SnSi₂CGe₂ [No. 156] was studied in hybrid DFT (HSE06), where its computed E_gap equals 0.16 eV. When bulk NaNO2 (Imm2) is measured, the optical gap is 3.14 eV (293.15 K, optical absorption edge). Within MS2, ferroelectric sodium nitrite (010) (10.8 Å thick) is found to have a computed E_gap of 2.44 eV. An isolated sheet of Cr₂Cl₃Br₃ was studied in DFT (r2SCAN), where its cell length a equals 6.205 Å, its average nearest-neighbour interatomic distance equals 2.414 Å, its thickness between the outermost atoms equals 2.768 Å and its mean separation ⟨d⟩ between chlorine and its 2 closest neighbors equals 2.363 Å. Within DFT-PBE, the (001) surface of FeCo4 [Immm] (6.3 Å film) is found to have a density of states N(E) averaged over approximately EF ± 0.2 eV of 1.103 states/eV per atom, a spin polarization near the Fermi level of -72.37 % and a highest spin magnetic moment among all atomic sites of 2.684 Bohr magnetons.